[DFT-HSE06] sodium bismuth tungsten oxide NaBiW2O8 (space group No. 82): calculated VBM–CBM gap = 4.15 eV; vs measured: NaBiW2O8 (alloy, I41/a): band gap = 3.47 eV (optical absorption)
[DFT-r2SCAN] NaGe2N3 (space group Cmc21): calculated VBM–CBM gap = 0.00 eV
[DFT-HSE06] TlOCl (space group No. 166): calculated VBM–CBM gap = 1.90 eV
[HSE06+D3] thallium zinc selenide Tl2ZnSe2 (space group No. 115): calculated VBM–CBM gap = 0.27 eV
[DFT-r2SCAN] intermetallic LaDyNi4 (space group No. 216) (remark: 4f levels left out): calculated VBM–CBM gap = 0.00 eV
[DFT-HSE06] Au2IBr (space group No. 67): calculated VBM–CBM gap = 2.22 eV
[r²SCAN+rVV10] K2ZnTe2 (space group Ibam): calculated VBM–CBM gap = 2.33 eV; vs measured: band gap = 3.0 eV (powder, optical)
[DD-r²SCANH] MgAl2O4 spinel (space group Fd-3m): calculated VBM–CBM gap = 9.29 eV
[DFT-HSE06] rocksalt CsF (space group No. 225): calculated VBM–CBM gap = 7.38 eV; vs measured: band gap = 10.0 eV
[DFT-r2SCAN] calcium manganese aluminum hydride CaMn4Al8H (space group No. 139): calculated VBM–CBM gap = 0.00 eV
[DD-r²SCANH with spin-orbit coupling] mercury cadmium oxide HgCdO2 (space group No. 12): calculated VBM–CBM gap = 2.45 eV
[DFT-HSE06] PdS6Cl2 (space group No. 14): calculated VBM–CBM gap = 2.98 eV